DFT results

[G0W0 with the Bethe-Salpeter equation (from r2SCAN)] SrB2O3F2 [P321] (remark: estimated for the indirect exciton, with the direct one at 9.90 eV): computed optical bandgap at the G0W0/BSE level = 9.70 eV
[G0W0 with the Bethe-Salpeter equation (from r2SCAN)] CaBe(CO3)2 [Pc]: computed optical bandgap at the G0W0/BSE level = 6.77 eV, lowest direct exciton energy (G0W0+BSE) = 6.77 eV, computed exciton binding energy Eb accounted for in the optical band gap = 2.15 eV
[G0W0 with the Bethe-Salpeter equation (from r2SCAN)] LiMgVO4 [Cmcm] (remark: estimated for the indirect exciton, with the direct one at 4.11 eV): computed optical bandgap at the G0W0/BSE level = 3.94 eV; vs measured: band gap 3.43 eV (powder, UV-Vis diffuse reflectance)
[G0W0 with the Wannier-Mott model (from r2SCAN)] rutile germanium oxide (remark: with the binding by the Wannier-Mott model): computed optical bandgap at the G0W0/BSE level = 4.21 eV, lowest direct exciton energy (G0W0+BSE) = 4.21 eV; vs measured: optical gap 5.35 eV (rutile, direct-allowed transition)
[G0W0 with the Wannier-Mott model (from r2SCAN)] TlLaO3 [Pnma] (remark: with the binding by the Wannier-Mott model): computed optical bandgap at the G0W0/BSE level = 1.95 eV, lowest direct exciton energy (G0W0+BSE) = 1.95 eV
[G0W0 with the Bethe-Salpeter equation (from r2SCAN)] calcium niobium oxynitride [Pmc2_1]: computed optical bandgap at the G0W0/BSE level = 2.70 eV, lowest direct exciton energy (G0W0+BSE) = 2.70 eV, computed exciton binding energy Eb accounted for in the optical band gap = 0.27 eV; vs measured: CaNbO2N (Pnma): optical gap 1.9 eV (powder, diffuse reflectance onset)
[G0W0 with the Bethe-Salpeter equation (from r2SCAN)] CaSnO3 [R-3] (remark: estimated for the indirect exciton, with the direct one at 5.33 eV): computed optical bandgap at the G0W0/BSE level = 5.03 eV; vs measured: band gap 4.4 eV (powder, optical absorption)
[G0W0 with the Bethe-Salpeter equation (from r2SCAN)] TlBaF5 [C2/c]: computed optical bandgap at the G0W0/BSE level = 5.09 eV, lowest direct exciton energy (G0W0+BSE) = 5.16 eV, computed exciton binding energy Eb accounted for in the optical band gap = 1.00 eV
[G0W0 with the Bethe-Salpeter equation (from r2SCAN)] ScMoO4F [C2/c]: computed optical bandgap at the G0W0/BSE level = 4.68 eV, lowest direct exciton energy (G0W0+BSE) = 4.76 eV, computed exciton binding energy Eb accounted for in the optical band gap = 1.97 eV
[G0W0 with the Bethe-Salpeter equation (from r2SCAN)] SrHgNb2O7 [Imma] (remark: estimated for the indirect exciton, with the direct one at 3.58 eV): computed optical bandgap at the G0W0/BSE level = 3.46 eV
[G0W0 with the Bethe-Salpeter equation (from r2SCAN)] CaYMgNbO6 [P2_1]: computed optical bandgap at the G0W0/BSE level = 4.84 eV, lowest direct exciton energy (G0W0+BSE) = 4.88 eV, computed exciton binding energy Eb accounted for in the optical band gap = 1.26 eV
[G0W0 with the Wannier-Mott model (from r2SCAN)] LISe [Pna2_1] (remark: with the binding by the Wannier-Mott model): computed optical bandgap at the G0W0/BSE level = 3.06 eV; vs measured: band gap 2.8 eV (295 K, optical absorption)